Calculations on rock-salt LaTe (Fm-3m) with r2SCAN yield a shear modulus of a randomly oriented polycrystal of 23.2 GPa, a tensile modulus (isotropic) of 61.5 GPa, a Poisson's ratio of a randomly oriented polycrystal of 0.324, a c11 of 145 GPa, a c12 of 14.6 GPa and a c13 of 14.6 GPa. Calculations on AlB2-type tantalum diboride (No. 191) with AM05 yield a shear modulus of a randomly oriented polycrystal of 218 GPa, a tensile modulus (isotropic) of 535 GPa, a Poisson's ratio of a randomly oriented polycrystal of 0.225, a c11 of 637 GPa, a c12 of 145 GPa and a c13 of 217 GPa. Experimentally, it has a shear modulus of 228 GPa (powder) and a Young's modulus of 478 GPa (ceramic, 298 K, extrapolated to zero porosity). Calculations on ZrB12 (Fm-3m) with LDA yield a shear modulus of a randomly oriented polycrystal of 216 GPa, a tensile modulus (isotropic) of 503 GPa, a Poisson's ratio of a randomly oriented polycrystal of 0.166, a c11 of 460 GPa, a c12 of 146 GPa and a c13 of 146 GPa. Measurements on ZrB12 (Fm-3m) find a C11 of 443 GPa (low-temperature measurement) and a C12 of 129 GPa (low-temperature measurement). Calculations on NaSi3BO8 (No. 2) with vdW-DF2 yield a shear modulus of a randomly oriented polycrystal of 48.5 GPa, a tensile modulus (isotropic) of 120 GPa, a Poisson's ratio of a randomly oriented polycrystal of 0.239, a c11 of 213 GPa, a c12 of 18.2 GPa and a c13 of 49.1 GPa. With optB88-vdW, we obtain for zincblende cuprous bromide a shear modulus of a randomly oriented polycrystal of 10.1 GPa, a tensile modulus (isotropic) of 28.2 GPa, a Poisson's ratio of a randomly oriented polycrystal of 0.398, a c11 of 53.5 GPa, a c12 of 42.8 GPa and a c13 of 42.8 GPa. Experimentally, it has a C11 of 43.5 GPa and a C12 of 34.9 GPa. Calculations on AlLiSi2O6 (No. 15) with BLYP yield a shear modulus of a randomly oriented polycrystal of 66.8 GPa, a tensile modulus (isotropic) of 169 GPa, a Poisson's ratio of a randomly oriented polycrystal of 0.263, a c11 of 189 GPa, a c12 of 68.2 GPa and a c13 of 96.3 GPa. In the lab, it shows a shear modulus of 72 GPa (spodumene, single crystal, 298 K, isotropic aggregate value) and a Poisson's ratio of 0.26 (spodumene, isotropic Voigt-Reuss-Hill average from single-crystal elastic constants). In the lab, AlLiSi2O6 (keatite type, P41212) shows a Young's modulus of 118 GPa (ceramic). Calculations on hP12-tungsten diboride with r²SCAN+rVV10 yield a shear modulus of a randomly oriented polycrystal of 242 GPa, a tensile modulus (isotropic) of 587 GPa, a Poisson's ratio of a randomly oriented polycrystal of 0.213, a c11 of 631 GPa, a c12 of 150 GPa and a c13 of 199 GPa. Calculations on perovskite potassium trifluorozincate with BEEF-vdW yield a shear modulus of a randomly oriented polycrystal of 32.3 GPa, a tensile modulus (isotropic) of 83.2 GPa, a Poisson's ratio of a randomly oriented polycrystal of 0.287, a c11 of 105 GPa, a c12 of 44.9 GPa and a c13 of 44.9 GPa. In experiments on it, the shear modulus is 39.2 GPa (perovskite, 295 K, Hill average of measured single-crystal constants, ultrasonic pulse), the Poisson's ratio is 0.289 (cubic perovskite, 295 K, Hill average of measured single-crystal elastic constants, ultrasonic pulse), the C11 is 134.5 GPa and the C12 is 52.7 GPa. With vdW-DF2, we obtain for HoPO4 (I41/amd) a shear modulus of a randomly oriented polycrystal of 63.4 GPa, a tensile modulus (isotropic) of 165 GPa, a Poisson's ratio of a randomly oriented polycrystal of 0.300, a c11 of 259 GPa, a c12 of 25.3 GPa and a c13 of 90.0 GPa. Measurements on it find a Young's modulus of 170 GPa (polycrystal, 98% dense) and a Poisson's ratio of 0.299 (polycrystal, 98% dense). With AM05, we obtain for chalcopyrite copper gallium selenide (No. 122) a shear modulus of a randomly oriented polycrystal of 31.3 GPa, a tensile modulus (isotropic) of 81.5 GPa, a Poisson's ratio of a randomly oriented polycrystal of 0.300, a c11 of 94.4 GPa, a c12 of 54.5 GPa and a c13 of 54.9 GPa. With B3LYP, we obtain for Ti2CS (P63/mmc) a shear modulus of a randomly oriented polycrystal of 125 GPa, a tensile modulus (isotropic) of 305 GPa, a Poisson's ratio of a randomly oriented polycrystal of 0.218, a c11 of 324 GPa, a c12 of 115 GPa and a c13 of 93.9 GPa. In the lab, it shows a shear modulus of 125 GPa (211 MAX phase), a Young's modulus of 316 GPa (polycrystal) and a Poisson's ratio of 0.16 (ultrasonic pulse-echo sound velocities). Calculations on gamma-germanium(IV) nitride with LAK yield a shear modulus of a randomly oriented polycrystal of 181 GPa, a tensile modulus (isotropic) of 431 GPa, a Poisson's ratio of a randomly oriented polycrystal of 0.192, a c11 of 392 GPa, a c12 of 153 GPa and a c13 of 153 GPa. In the lab, Ge3N4 (Fd-3m) shows a shear modulus of 188 GPa (laser ultrasonics). Calculations on cubic barium titanium oxide (No. 221) with SCAN yield a shear modulus of a randomly oriented polycrystal of 121 GPa, a tensile modulus (isotropic) of 297 GPa, a Poisson's ratio of a randomly oriented polycrystal of 0.230, a c11 of 319 GPa, a c12 of 115 GPa and a c13 of 115 GPa. Experiment gives it a Young's modulus of 120 GPa (cubic, ceramic, above Tc), a C11 of 214 GPa (cubic) and a C12 of 140 GPa (cubic). Experiment gives BaTiO3 (tetragonal, P4mm) a shear modulus of 67 GPa (polycrystal, 293 K) and a Poisson's ratio of 0.332 (293 K, polycrystal average from single-crystal data). Calculations on filled skutterudite Ru4PrP12 with HSEsol yield a shear modulus of a randomly oriented polycrystal of 118 GPa, a tensile modulus (isotropic) of 296 GPa, a Poisson's ratio of a randomly oriented polycrystal of 0.249, a c11 of 349 GPa, a c12 of 120 GPa and a c13 of 120 GPa. Calculations on L10 IrNb with r²SCANh yield a shear modulus of a randomly oriented polycrystal of 111 GPa, a tensile modulus (isotropic) of 294 GPa, a Poisson's ratio of a randomly oriented polycrystal of 0.329, a c11 of 472 GPa, a c12 of 168 GPa and a c13 of 199 GPa. In experiments on IrNb (P4/mmm), the Young's modulus is 268 GPa (L1_0). Calculations on B1 barium sulphide with rVV10 yield a shear modulus of a randomly oriented polycrystal of 25.7 GPa, a tensile modulus (isotropic) of 65.0 GPa, a Poisson's ratio of a randomly oriented polycrystal of 0.262, a c11 of 103 GPa, a c12 of 16.9 GPa and a c13 of 16.9 GPa. With vdW-DF3-opt2, we obtain for Li2GeO3 (Cmc21) a shear modulus of a randomly oriented polycrystal of 42.5 GPa, a tensile modulus (isotropic) of 107 GPa, a Poisson's ratio of a randomly oriented polycrystal of 0.258, a c11 of 130 GPa, a c12 of 46.9 GPa and a c13 of 47.5 GPa. With AM05, we obtain for B1 calcia a shear modulus of a randomly oriented polycrystal of 78.3 GPa, a tensile modulus (isotropic) of 190 GPa, a Poisson's ratio of a randomly oriented polycrystal of 0.215, a c11 of 217 GPa, a c12 of 58.4 GPa and a c13 of 58.4 GPa. When it is measured, the shear modulus is 76.1 GPa (lime, ultrasonic), the Young's modulus is 181 GPa (polycrystal, 273 K), the Poisson's ratio is 0.212 (rock salt, 298 K, Hill average of single-crystal constants, ultrasonic pulse), the C11 is 224 GPa (lime, single crystal, 298 K) and the C12 is 62 GPa. With revPBE+D3, we obtain for MAX-phase Ti2GeC a shear modulus of a randomly oriented polycrystal of 126 GPa, a tensile modulus (isotropic) of 306 GPa, a Poisson's ratio of a randomly oriented polycrystal of 0.211, a c11 of 323 GPa, a c12 of 85.7 GPa and a c13 of 110 GPa. Calculations on rocksalt barium monoxide with revPBE yield a shear modulus of a randomly oriented polycrystal of 33.1 GPa, a tensile modulus (isotropic) of 84.6 GPa, a Poisson's ratio of a randomly oriented polycrystal of 0.277, a c11 of 102 GPa, a c12 of 43.8 GPa and a c13 of 43.8 GPa. As measured, BaO (Fm-3m) has a shear modulus of 36.7 GPa, a Poisson's ratio of 0.297 (rock salt, 298 K, adiabatic, Hill average of single-crystal constants, ultrasonic pulse), a C11 of 126 GPa and a C12 of 48.1 GPa (single crystal, 293 K, ultrasonic). Calculations on hcp ruthenium metal with B3LYP yield a shear modulus of a randomly oriented polycrystal of 200 GPa, a tensile modulus (isotropic) of 497 GPa, a Poisson's ratio of a randomly oriented polycrystal of 0.241, a c11 of 575 GPa, a c12 of 181 GPa and a c13 of 180 GPa. When it is measured, the shear modulus is 176 GPa, the Young's modulus is 414 GPa (static), the Poisson's ratio is 0.25 (hcp), the C11 is 562.6 GPa (hcp), the C12 is 187.8 GPa (hcp) and the C13 is 168 GPa (hexagonal, single crystal, 298 K). Calculations on ammonium chloride (No. 215) with r²SCAN+D4 yield a shear modulus of a randomly oriented polycrystal of 15.1 GPa, a tensile modulus (isotropic) of 38.3 GPa, a Poisson's ratio of a randomly oriented polycrystal of 0.269, a c11 of 48.8 GPa, a c12 of 17.1 GPa and a c13 of 17.1 GPa. With r2SCAN, we obtain for titanium aluminium carbide 312 (No. 194) a shear modulus of a randomly oriented polycrystal of 138 GPa, a tensile modulus (isotropic) of 326 GPa, a Poisson's ratio of a randomly oriented polycrystal of 0.178, a c11 of 380 GPa, a c12 of 79.9 GPa and a c13 of 70.9 GPa. In the lab, it shows a shear modulus of 124 GPa (295 K, pulse-echo ultrasound), a Young's modulus of 260 GPa (polycrystal, nanoindentation) and a Poisson's ratio of 0.2. With vdW-DF-cx, we obtain for ferroelectric sodium nitrite a shear modulus of a randomly oriented polycrystal of 11.3 GPa, a tensile modulus (isotropic) of 29.3 GPa, a Poisson's ratio of a randomly oriented polycrystal of 0.299, a c11 of 29.9 GPa, a c12 of 17.8 GPa and a c13 of 8.9 GPa.